Computed values

trigonal PtS<sub>2</sub>Se<sub>2</sub>Sn (P3m1)
functional: rVV10
compression modulus: 44 GPa

wurtzite ZnS (P63mc)
functional: PBEsol
compression modulus: 80 GPa
measured: bulk modulus = 76.4 GPa (single crystal)

rhombohedral ordered AlTe<sub>0.25</sub>Se<sub>0.5</sub>S<sub>0.25</sub> (R3m)
functional: PET-MAD-S 1.6+D3(BJ) (machine-learned potential)
compression modulus: 29 GPa

Ga4Al3As7 (R3m)
functional: GFN1-xTB (tight binding)
compression modulus: 61 GPa

monoclinic Ga<sub>5</sub>InP<sub>6</sub> (Cm)
functional: PBE
compression modulus: 73 GPa

orthorhombic BIn<sub>2</sub>Sb<sub>3</sub> (Imm2)
functional: PET-OMat-S (machine-learned potential)
compression modulus: 49 GPa

hexagonal lithium arsenide (Li<sub>3</sub>As) (P6<sub>3</sub>/mmc), in the unit cell of Li<sub>3</sub>P
functional: PBEsol
compression modulus: 50 GPa

tetragonal BaCCoO<sub>2</sub> (P4/mmm)
functional: CHGNet 0.3.0 (machine-learned potential)
compression modulus: 124 GPa

tetragonal Al<sub>2</sub>Cu (P4/mmm)
functional: PBEsol
compression modulus: 98 GPa
measured: Al2Cu (I4/mcm): bulk modulus = 117 GPa (powder, equation of state fit)

trigonal ordered In<sub>0.5</sub>Ga<sub>0.25</sub>Al<sub>0.25</sub>N (P3m1)
functional: PET-MAD-S 1.6 (machine-learned potential)
compression modulus: 165 GPa

tetragonal Co<sub>2</sub>CuMnNi<sub>2</sub>Pt<sub>2</sub> (P4/mmm)
functional: MACE-MPA-0 (machine-learned potential)
compression modulus: 183 GPa

hexagonal chromium diboride (CrB<sub>2</sub>) (P6<sub>3</sub>/mmc), in the unit cell of WB<sub>2</sub>
functional: r2SCAN+rVV10
compression modulus: 139 GPa
measured: unstrained CrB2 (P6/mmm): bulk modulus = 240.2 GPa (single crystal, 300 K, rectangular parallelepiped resonance)